Formula & Symmetry & Case & Theory & Remark & Result & measured \\
\hline
trigonal AlScO3 (aluminum scandium oxide) & P3m1 & - & PBE & - & calculated density 3.387 g/cm³; average distance from each atom to its closest neighbor 1.881 Å; a-axis length 3.142 Å; c lattice constant 6.877 Å; Al-site bond length averaged over the 6 nearest neighbours 2.269 Å & AlScO3 (perovskite, Pnma): density = 4.28 g/cm³ \\
monoclinic Ge4Se3Te & Pm & ε_biax = -3.6% in the (001) plane & rev-vdW-DF2 & - & total energy per atom referenced to zero strain 20.95 meV atom⁻¹; direction-averaged in-plane stress σip (positive for tension) -3.954 GPa & - \\
tetragonal HfZrO4 (hafnium zirconium oxide) & P-4m2 & - & r2SCAN & - & calculated Eg (direct) 4.873 eV & - \\
rhombohedral Ta2Nb3N5 (tantalum niobium nitride) & R-3m & under an applied pressure of 10 GPa & PBE & - & near-Fermi-level density of states (DOS, window half-width ≈ 0.2 eV) 0.443 states/eV per atom & - \\
rock-salt AgF & Fm-3m & - & PET-MAD-S 1.6 (machine-learned potential) & - & cell volume per atom 15 Å^3/atom & volume = 14.89 Å³/atom (diffraction) \\
cubic NaWO3 (sodium tungsten oxide) & Pm-3m & - & PBEsol & - & cell volume per atom 12 Å^3/atom & volume = 11.50 Å³/atom (diffraction) \\
A15 Cr3Si & - & ε_biax = -1.2% in the (111) plane & PET-OMAD-S (machine-learned potential) & - & total energy per atom referenced to zero strain 4.905 meV atom⁻¹; direction-averaged in-plane stress σip (positive for tension) -6.008 GPa & - \\
tetragonal intermetallic TaNbRu6 & P4/mmm & ε_biax = +0.8% in the (001) plane & LDA & - & cell volume per atom 14 Å^3/atom & - \\
rhombohedral GaInNSb & R3m & - & PBEsol & - & near-Fermi-level density of states (DOS, window half-width ≈ 0.2 eV) 0.241 states/eV per atom & - \\
monoclinic Al2AsGa2P3 & Pm & - & PBEsol & - & lowest zone-center optical phonon frequency (negative if imaginary) 70.73 1/cm & - \\
K2SnGeO4 & C2 & - & PBEsol & - & E_f -1.6 eV atom⁻¹ & - \\
TiIrO4 & P21/c & -1% uniaxial strain along [001] & PET-OMat-S (machine-learned potential) & - & cell volume per atom 11 Å^3/atom & - \\
rhombohedral Al6As6GaSb & R3m & ε_biax = -0.5% in the (0001) plane & PET-OMat-S+D3(BJ) (machine-learned potential) & - & total energy per atom referenced to zero strain 0.558 meV atom⁻¹; direction-averaged in-plane stress σip (positive for tension) -0.751 GPa & - \\
monoclinic Hf2NbVN4 (hafnium niobium vanadium nitride) & C2/m & under uniaxial strain of +1.6% in the [010] direction & PBEsol & - & magnetic moment per atom 0.1 Bohr magnetons per atom & - \\
tetragonal BaTiO3 & P4mm & -4.5% uniaxial strain along [001] & rigid-ion Morse (force field) & doubtful & cell volume per atom 13 Å^3/atom & unstrained BaTiO3 (P4mm): volume = 12.85 Å³/atom (diffraction) \\
monoclinic WMoSi4 (tungsten molybdenum silicide) & P2 & - & PET-OMat-S (machine-learned potential) & - & cell volume per atom 14 Å^3/atom & - \\
trigonal MoNbSe2Te2 & P3m1 & - & r²SCAN+rVV10 & - & near-Fermi-level density of states (DOS, window half-width ≈ 0.2 eV) 0.511 states/eV per atom & - \\
GeSe & - & 2D form, biaxially strained in plane by -1% & PET-OMat-S (machine-learned potential) & doubtful: it relaxed to a cell whose proportions differ from the given one's by over 8%; without LO-TO splitting & highest Γ-point phonon frequency 230 1/cm & - \\
SnSiS2Se2 & - & sheet, +1.5% biaxial strain in its plane & r²SCAN+D3(BJ) & doubtful & E_vac − E_CBM 5.9 eV & - \\
rhombohedral K4ZnP2 (potassium zinc phosphide) & R-3m & ε_biax = +0.5% in the (0001) plane & PBE & - & total energy per atom referenced to zero strain 0.277 meV atom⁻¹; direction-averaged in-plane stress σip (positive for tension) 0.251 GPa & - \\
monoclinic Ba8Bi4FN & C2/m & under uniaxial strain of +1% in the [001] direction & HSE06@PBE & doubtful: the step to a band edge, which was taken from another method's bands, may not hold here & calculated Eg (direct) 1.066 eV & - \\
AlNbO4 & Imm2 & - & PBE & doubtful & electron effective mass m* 1.59 m0 & - \\
orthorhombic Fe2CoNiB2 (iron cobalt nickel boride) & Fmm2 & - & LDA & - & cell volume per atom 8 Å^3/atom & - \\
trigonal intermetallic TaAl5 & P-3m1 & - & PBEsol & - & calculated density 5.282 g/cm³; average distance from each atom to its closest neighbor 2.817 Å; Ta-site bond length averaged over the 12 nearest neighbours 2.854 Å & - \\